PBE predicts that tetragonal Mn2AuIn (P4/mmm) (remark: doubtful: it includes the strain energy of another functional's geometry) has an E_f of 0.06 eV per atom.
HSE06@PBE gives tetragonal InGaY2N4 (I-4) (under an applied pressure of 10 GPa) a computed Eg of 3.06 eV.
PET-OMat-S+D3(BJ) (machine-learned potential) gives orthorhombic In2Ga3P4As (Imm2) an E_f of -0.28 eV per atom.
SevenNet-0 (machine-learned potential) gives tetragonal Co6Cd2CN (P4/mmm) a softest optical mode frequency at q = 0 (negative if unstable) of 91.02 1/cm.
PBEsol predicts that trigonal VTaN2 (P-3m1) has a volume of 9.6 Å³ per atom.
PET-MAD-S 1.6 (machine-learned potential) gives ThZn2 (P6/mmm) (+3.6% shear strain between [1-100] and [11-20]) a ΔE vs. the undeformed cell of 4.319 meV per atom and a σ_shear of 1.755 GPa.
CHGNet 0.3.0 (machine-learned potential) predicts that cubic PZO has a volume of 14.9 Å³ per atom. When PbZrO3 (Pbam) is measured, the volume is 14.25 Å³/atom (300 K, diffraction).
GFN1-xTB (tight binding) gives SnSi3 (R3m) (+1.5% biaxial strain in the (0001) plane) a ΔE vs. the undeformed cell of 4.571 meV per atom and a mean biaxial stress (tension positive) of 2.008 GPa.
r2SCAN predicts that CaPbTi2O5S (Amm2) has an E_f of -2.69 eV per atom.
HSE06@PBE predicts that GaP (P63mc) (on the lattice of GaAs) has a computed Eg of 1.66 eV. As measured, GaP (P63mc) has a band gap of 2.19 eV (nanostructure, film, 10 K, photoluminescence excitation).
r²SCAN+rVV10 gives rhombohedral SnMgSTe (R3m) ((0001) in-plane biaxial strain of -1.5%) a (0001) out-of-plane strain of 1.834 %.
PBE gives HgSiNAs (P3m1) (on the lattice of HgSiNP) a mean NN distance of 1.997 Å and an average distance from the As site to its 4 nearest neighbors of 2.407 Å.
r²SCAN+D3(BJ) predicts that GaAlBN3 (Cm) has a volume of 9.3 Å³ per atom.
PBEsol gives B1 indium nitride a Hill shear modulus of 104.6 GPa, a Young's modulus (Voigt–Reuss–Hill average) of 262.7 GPa, an elastic constant C11 of 285.9 GPa, an elastic constant C12 of 125.6 GPa, an elastic constant C44 of 125.0 GPa and a ν_VRH of 0.256.
r2SCAN predicts that an atomically thin sheet of InGaSe2 (remark: doubtful) has an E_vac − E_CBM of 4.37 eV.
PBEsol predicts that orthorhombic SnSi2CGe2 (Imm2) ((001) in-plane biaxial strain of +2.4%) has a distance from Si to its farthest first-shell neighbor of 2.375 Å and a (001) out-of-plane strain of -2.183 %.
LDA gives monoclinic Fe3CoNi8 (P2/m) a lattice parameter along the a axis of 4.880 Å, a length of lattice vector b of 3.434 Å, a length of lattice vector c of 7.697 Å, a D_calc of 9.415 g/cm^3, a mean NN distance of 2.424 Å and a β (conventional cell) of 107.9 deg.
PBEsol gives orthorhombic FeCoNi2 (Pmmm) ((001) in-plane biaxial strain of -3%, no out-of-plane cell relaxation) an electronic density of states near the Fermi level (within about 0.2 eV) of 0.871 states/eV per atom, an avg. Fermi velocity vF of 2.789 10⁵ m/s, a spin polarization P close to the Fermi level of -60.44 %, a largest atomic spin magnetic moment of 2.519 μ_B, a ΔE vs. the undeformed cell of 37.06 meV per atom and a mean biaxial stress (tension positive) of -19.67 GPa.
PBE predicts that orthorhombic WSeO6 (Pmma) (at the lattice parameters of WMoO6) has a mean NN distance of 1.805 Å and an average distance from the Se site to its 5 nearest neighbors of 1.854 Å.
rev-vdW-DF2 predicts that trigonal GeBi4Te7 (P-3m1) has a lattice parameter along the a axis of 4.386 Å, a length of lattice vector c of 24.05 Å, a D_calc of 7.468 g/cm^3, a mean NN distance of 3.076 Å, a minimum distance from Ge to its nearest neighbors of 3.019 Å and a distance from Ge to its farthest first-shell neighbor of 3.019 Å. In experiments on GeBi4Te7 (P-3m1), a = 4.36 Å (GeSb4Te7 type, trigonal) and the density is 7.638 g/cm³ (trigonal, calculated from X-ray cell).
PBE predicts that Ta3VO8 (Cmmm) has an electronic density of states near the Fermi level (within about 0.4 eV) of 0.388 states/eV per atom, a spin polarization P close to the Fermi level of 24.79 % and a largest atomic spin magnetic moment of 2.232 μ_B.
r2SCAN predicts that monoclinic Ga4AlPAs4 (Cm) ((001) in-plane biaxial strain of +2.25%, no out-of-plane cell relaxation) has a computed direct band gap of 1.109 eV.
PBEsol predicts that an atomically thin sheet of ZnH2O2 (remark: doubtful) has a hole effective mass (harmonic mean over directions) of 1.244 m0.
rev-vdW-DF2 gives IrNiGeSi (Pm) (-2.25% biaxial strain in the (001) plane) a volume of 13.8 Å³ per atom.